Calculated properties

According to PBEsol+D3(BJ)+SOC, Cs2Li4PSb (Pmm2) has a frequency of the lowest Γ-point optical mode (negative values denote imaginary frequencies) of 32.82 cm^-1.

According to DFT (LDA), WGe2 (I4/mmm) ((001)-plane biaxial strain: +1%) has a near-Fermi-level density of states (DOS, window half-width ≈ 0.2 eV) of 0.268 states/eV per atom, an average Fermi velocity of 4.472 10⁵ m/s, a strain energy of 3.834 meV per atom and a half-trace of the in-plane stress tensor (compression negative) of 4.325 GPa.

At the MS-PBEl level, MgScZr2N (P4/mmm) shows an enthalpy of formation of -0.74 eV per atom.

At the DFT-r2SCAN level, CuAlTe2 (I-42d) (+3% biaxial strain in the (100) plane) shows an average volume per atom of 28.1 Å³/atom.

At the DFT-HSE06 level, ordered Ga0.25Al0.75Sb0.75As0.25 (Pmm2) ((100)-plane biaxial strain: +1.5%, cell clamped out of plane) shows a mean nearest-neighbour distance of 2.597 Å, a minimum distance from As to its nearest neighbors of 2.512 Å and a longest As–neighbour distance in the first coordination sphere of 2.560 Å.

According to TASK, BaSrAuO2I (C2/m) (remark: doubtful) has a CBM effective mass of 0.71 m_e.

At the rev-vdW-DF2 level, HfTaNbC3 (P3m1) ((11-20)-plane biaxial strain: -1.2%) shows a near-Fermi-level density of states (DOS, window half-width ≈ 0.2 eV) of 0.282 states/eV per atom.

According to DFT-r2SCAN, CdGeSe2 (P4/mmm) has an enthalpy of formation of -0.40 eV per atom.

Experimentally, YSF (P63/mmc) has a volume of 19.88 Å³/atom (diffraction). At the r²SCAN+D3(BJ)-ATM+SOC level, α-YSF (P4/nmm) shows an average volume per atom of 16.1 Å³/atom.

At the LAK level, Sc3GaAl3Ge2 (P-62m) shows a near-Fermi-level density of states (DOS, window half-width ≈ 0.2 eV) of 0.380 states/eV per atom.

At the rSCAN level, Ca2SnSe2S (Imm2) (+0.75% biaxial strain in the (001) plane) shows a strain energy of 0.877 meV per atom and a half-trace of the in-plane stress tensor (compression negative) of 0.777 GPa.

According to DFT-r2SCAN, LiLaTe2 (R-3m) has a directionally averaged hole effective mass (harmonic mean) of 0.708 m_e.

At the DFT-PBEsol level, Fe2CoGe (F-43m) shows a calculated band gap E_g of 0.00 eV.

According to MACE-MPA-0 (machine-learned potential), Pd3AgCu2 (P-3m1) has a G_H of 49.90 GPa, a modulus of elasticity (Hill average) of 133.4 GPa, an elastic tensor component C11 of 224.4 GPa, an elastic tensor component C12 of 101.7 GPa, an elastic tensor component C13 of 85.49 GPa and an elastic tensor component C33 of 230.5 GPa.

According to DFT (LDA), WRh3 (P63/mmc) has a near-Fermi-level density of states (DOS, window half-width ≈ 0.2 eV) of 0.753 states/eV per atom.

According to DFT-PBEsol, MgZn5Se6 (Pmm2) has a calculated band gap E_g of 1.39 eV.

In experiments on unstrained SiS2 (I-42d), the volume is 21.34 Å³/atom (diffraction). According to PET-OMAD-S (machine-learned potential), SiS2 (Pna21) ((001)-plane biaxial strain: +1.5%) has an average volume per atom of 22.2 Å³/atom.

At the DFT-r2SCAN level, Pb3SnS4 (C2/m) ((001)-plane biaxial strain: -1.5%) (remark: doubtful: the gap is so narrow that the bands may be crossed or inverted) shows a calculated band gap E_g of 0.04 eV.

According to vdW-DF3-opt2, PtSiGe (Pmn21) has a near-Fermi-level density of states (DOS, window half-width ≈ 0.4 eV) of 0.373 states/eV per atom and a ΔE_mix vs. Pnnm PtGe2 and Pnnm PtSi2 of -3.292 meV per atom.

According to PET-OMat-S (machine-learned potential), GeSb2Se2Te2 (R-3m) ((10-10)-plane biaxial strain: +2%, cell clamped out of plane) (remark: without LO-TO splitting) has a highest-frequency Γ mode without LO–TO splitting of 172 cm^-1.

According to r²SCAN+SOC, B19 WIr ((001)-plane biaxial strain: +0.8%) has a near-Fermi-level density of states (DOS, window half-width ≈ 0.2 eV) of 0.595 states/eV per atom, an average Fermi velocity of 5.381 10⁵ m/s, a strain energy of 4.438 meV per atom and a half-trace of the in-plane stress tensor (compression negative) of 5.911 GPa.

According to DFT-r2SCAN, Mg2Sc2Ag3Zn (P-4m2) has a density ρ of 5.899 g/cm³, a mean nearest-neighbour distance of 2.881 Å, an a-axis length of 4.721 Å, a c of 6.664 Å and a ⟨d_NN⟩ (Ag site, 8-fold coordination) of 2.893 Å.

At the LDA+U level, MgNb2O2F8 (C2/m) shows a directionally averaged hole effective mass (harmonic mean) of 4.059 m_e.

At the DFT-PBEsol level, Ga2NAs (P3m1) ((0001)-plane biaxial strain: -0.5%) shows a c-axis resistivity–mean free path product of 74.99 10⁻¹⁶ Ω m², a strain energy of 0.528 meV per atom and a half-trace of the in-plane stress tensor (compression negative) of -1.002 GPa.

According to DFT-HSE06, RhPt2Sn (P4/mmm) has an average volume per atom of 15.7 Å³/atom.

According to SevenNet-0 (machine-learned potential), Ag2La3In (P4/mmm) has a G_H of 8.18 GPa, a modulus of elasticity (Hill average) of 23.21 GPa, an elastic tensor component C11 of 55.36 GPa, an elastic tensor component C12 of 42.12 GPa, an elastic tensor component C13 of 44.82 GPa and an elastic tensor component C33 of 54.26 GPa.

At the DFT-r2SCAN level, GaAs (P42/mnm) shows a highest Γ-point phonon frequency of the simulation cell of 282.0 cm^-1.

Measurements on ZnS (F-43m) find a band gap of 3.6 eV (sphalerite, at Γ). At the DFT-PBEsol level, sphalerite (ZnS) shows a calculated band gap E_g of 2.09 eV.

According to DFT-r2SCAN, TiCoBi (F-43m) has an average volume per atom of 17.9 Å³/atom.

At the DFT-HSE06 level, TiZnIn2 (P4/mmm) (cell parameters taken from ScZnIn2) shows a near-Fermi-level density of states (DOS, window half-width ≈ 0.2 eV) of 0.306 states/eV per atom.

At the DFT-PBEsol level, MoPt (P-6m2) (cell parameters taken from MoRu) shows a near-Fermi-level density of states (DOS, window half-width ≈ 0.2 eV) of 0.707 states/eV per atom, an average Fermi velocity of 6.013 10⁵ m/s, a direction-averaged Drude plasma frequency of 7.343 eV, a ħω_p,ab of 7.507 eV, an unscreened plasma frequency along c of 7.004 eV and a (ρλ)_avg over directions of 6.152 10⁻¹⁶ Ω m².

According to DFT-r2SCAN, KAgCu2Br4 (I222) has an average volume per atom of 28.6 Å³/atom.